{"formula": "Sn3Y5", "sg": "I4/mcm, no. 140", "case": "(100) face, film 11.9 angstroms in thickness", "xc": "LDA", "calculated band gap [eV]": 0.00}
{"formula": "GeO4Si", "sg": "P-421m, no. 113", "case": "(001) face, film 5.6 angstroms in thickness", "xc": "r2SCAN+D3(BJ)", "calculated band gap [eV]": 3.69}
{"formula": "PbYb", "sg": "P4/mmm, no. 123", "xc": "r2SCAN", "calculated band gap [eV]": 0.00}
{"formula": "Ag6Au5Ga", "sg": "Immm, no. 71", "case": "(001) face, film 11.9 angstroms in thickness", "xc": "HSE06", "calculated band gap [eV]": 0.00}
{"formula": "Te4Zr5", "sg": "I4/m, no. 87", "case": "(001) face, film 5.7 angstroms in thickness", "xc": "PBEsol", "calculated band gap [eV]": 0.00}
{"formula": "PdTe6V2", "sg": "C2/m, no. 12", "xc": "LDA", "calculated band gap [eV]": 0.00}
{"formula": "RuPdGa2", "case": "(110) film, about 9 Å thick, with In for the outermost Ga", "xc": "HSE06", "calculated band gap [eV]": 0.00}
{"formula": "C2Fe2La", "sg": "Fddd, no. 70", "case": "(010) face, film 4.3 angstroms in thickness", "xc": "r2SCAN", "calculated band gap [eV]": 0.00}
{"formula": "δ-GaSe", "sg": "P63mc", "case": "sheet, 1 layer", "xc": "LDA", "calculated band gap [eV]": 1.91, "experimental value": "GaSe (P63mc): band gap 2.3 eV (film, 3 layers, 77 K, scanning tunnelling spectroscopy)"}
{"formula": "Ga5As4Sb", "sg": "I-4m2", "case": "(100) surface, 4.1 Å film", "xc": "HSE06", "calculated band gap [eV]": 1.66}
{"formula": "HfPt2S3Se3", "sg": "Cm, no. 8", "case": "2D sheet, 3-layer-thick film", "xc": "HSE03", "calculated band gap [eV]": 0.81}
{"formula": "MoS4Te4W3", "sg": "Cm, no. 8", "case": "2D sheet, 1 monolayer", "xc": "GLLB-SC", "calculated band gap [eV]": 1.85}